DFT results

GGA-PBEsol gives MgCdSi2As4 (Fmm2) a volume of 23.5 Å³/atom.

HSE gives Sr2AlNbO6 (Fm-3m) a volume of 11.7 Å³/atom.

GGA-PBEsol gives AlPd2Cu (P4/mmm) a volume of 13.4 Å³/atom.

GGA-PBEsol gives Cu3Sn (P63/mmc) a volume of 13.9 Å³/atom. In experiments on Cu3Sn (Cmcm), the volume is 14.29 Å³/atom (293 K, diffraction).